DFT results

[LDA] Cs2Se5 (C2/m, No. 12), on the lattice of Cs2Te5: calculated Eg = 0.4 eV
[mBJ] Sr2ScTaO6 (P4/mmm, No. 123), on the lattice of Ba2ScTaO6: calculated Eg = 2.6 eV
[TPSS] Mo3TaSe8 (P-3m1, No. 164): calculated Eg = 0.0 eV
[LDA] BaGe2As2 (P42mc) (remark: doubtful: the gap is so narrow that the bands may be crossed or inverted): calculated Eg = 0.0 eV
[B1WC] MgHg6Te7 (R3m, No. 160): calculated Eg = 0.3 eV
[HSE06] MgAl2GeO6 (R3), on the lattice of MgAl2SnO6: calculated Eg = 5.7 eV
[PBEsol+DMFT] RuFe3Al4 (P4/mmm, No. 123): calculated Eg = 0.0 eV
[BEEF-vdW] Ti2Se3 (R-3m), +1% uniaxial strain along [11-20]: calculated Eg = 0.0 eV
[PBEsol] Ba3Mn2O3S4 (P63, No. 173): calculated Eg = 0.0 eV
[HISS] FePt2Co (Pmmm, No. 47) (remark: doubtful: the cell isn't fully relaxed): calculated Eg = 0.0 eV
[HSE06] TaPt5 (C2/m): calculated Eg = 0.0 eV
[BEEF-vdW] FeIr3 (Pm-3m, No. 221), +0.8% uniaxial strain along [001]: calculated Eg = 0.0 eV
[PBEsol] Fe6InSb (P4/mmm, No. 123), +2.4% biaxial strain in the (001) plane: calculated Eg = 0.0 eV
[HSE06] vacancy-ordered double perovskite Cs2PtCl6 (Fm-3m), +1.6% uniaxial strain along [110], other dimensions held: calculated Eg = 3.5 eV; vs lab value: unstrained Cs2PtCl6 (Fm-3m): optical gap = 2.16 eV (powder)
[HSE06] Zn2OS (Pmmn, No. 59): calculated Eg = 2.3 eV; vs lab value: ZnO0.5S0.5 (alloy): band gap = 2.6 eV (films by pulsed laser deposition and ALD)
[HSE06] Al5GaP5As (P1, No. 1): calculated Eg = 2.2 eV